Nb$_{2}$Ru in Fmmm, no. 69 by r2SCAN meta-GGA → unit-cell edge length a 4.526 Å, unit cell dimension b 4.528 Å, c 9.686 Å, theoretical density 9.598 g cm⁻³, average nearest-neighbor distance 2.761 Å, average distance d$_{avg}$ from Ru to the 8 nearest atoms 2.761 Å
BaPPd in P6$_{3}$/mmc, no. 194 by PET-MAD-S 1.6 (machine-learned potential) → bulk modulus B 70 GPa
AlMoNi in P-6m2, no. 187 by SevenNet-0 (machine-learned potential) → heat of formation -0.2 eV atom⁻¹
HfSe$_{6}$SnZr in P312, no. 149 by PET-OMat-S+D3(BJ) (machine-learned potential) → heat of formation -1.0 eV atom⁻¹
CuBOSe in Cc, at 3 GPa by DFT (PBEsol) → minimum optical phonon frequency ω$_{min}$ at the Γ point (imaginary modes negative) 45.27 cm-1, average ε$_{∞}$ 8.678, isotropically averaged refractive index n(λ → ∞) 2.946
AsGa$_{3}$In$_{2}$Sb$_{4}$ in R3m, no. 160 by PET-OMat-S+D3(BJ) (machine-learned potential) (remark: without LO-TO splitting) → maximum zone-center phonon frequency (no LO-TO splitting) 244 cm-1
SbScZr in P4/nmm, no. 129 by HSEsol → calculated E$_{gap}$ 0.0 eV
rhombohedral BiFeO3 in R3c, -3% biaxial strain in the (0001) plane by LAK → largest atomic spin magnetic moment 4.005 Bohr magnetons [expt.: unstrained BiFeO3 (rhombohedrally distorted perovskite, R3c): ordered moment 4.11 μB (single crystal, for Fe)]
BiMoN$_{3}$ in Pmc2$_{1}$, no. 26, keeping the YMoN$_{3}$ lattice by r²SCANh → calculated E$_{g}$ (direct) 1.519 eV
O$_{3}$W in P2$_{1}$/c, no. 14, [001]–[010] shear strain: +3.6% by M06-SX → calculated E$_{gap}$ 3.8 eV [expt.: unstrained O3W (phase not stated): band gap 2.7 eV (indirect, approximate)]
LaO$_{3}$Sc in P-6m2, no. 187 by r2SCAN meta-GGA → low-frequency dielectric constant 16 [expt.: LaO3Sc (Pnma): static permittivity 30 (298 K)]
BaCuTe2 in I-4m2 by SevenNet-l3i5 (machine-learned potential) → C44 16.11 GPa, Poisson's ratio ν$_{H}$ in the Hill approximation 0.328, polycrystalline longitudinal sound velocity 3.356 km s⁻¹, isotropic aggregate V$_{S}$ 1.698 km s⁻¹, Debye temperature from elastic wave velocities 181.0 K
Zr3SSe5 in P3m1, at 4 GPa by DFT-LDA → atomic volume 21 A^3/atom
Ga2Al2As3Bi in R3m by GFN1-xTB (tight binding) → atomic volume 26 A^3/atom
LiSScTe in P3m1, no. 156 by r2SCAN meta-GGA → CBM effective mass 1.38 m_0
ordered Mg$_{0.5}$Zn$_{0.5}$S in I-42d, no. 122, P = 2 GPa by DD-r²SCANH → calculated E$_{g}$ (direct) 4.932 eV
SiTaZn$_{2}$ in P4/mmm, no. 123 by AM05 → atomic volume 14 A^3/atom
GaGdO$_{3}$ in R-3c, no. 167, keeping the GdAlO$_{3}$ lattice by HSE06 hybrid DFT → largest atomic spin magnetic moment 6.919 Bohr magnetons
FeSi-type AlPd by DFT (PBEsol) (remark: without LO-TO splitting) → maximum zone-center phonon frequency (no LO-TO splitting) 344 cm-1
LiBeN in P63/mmc by RPA@r²SCAN → heat of formation -1.0 eV atom⁻¹
K2HgSiSe4 in I-42m, +2.4% uniaxial strain along [001] by mBJ → calculated E$_{gap}$ 2.4 eV
Ca$_{2}$Co$_{2}$O$_{5}$ in Ima2, no. 46 by HSE06 hybrid DFT (remark: not the ground state) → calculated E$_{gap}$ 0.0 eV
AsRuTa in F-43m, no. 216 by DFT (PBEsol) (remark: doubtful) → CBM effective mass 0.25 m_0
GeO$_{2}$ in Ima2, no. 46 by r2SCAN meta-GGA (remark: without LO-TO splitting) → maximum zone-center phonon frequency (no LO-TO splitting) 1002 cm-1 [expt.: GeO2 (rutile, P42/mnm): highest zone-centre phonon 870 cm⁻¹ (single crystal, B2g, Raman)]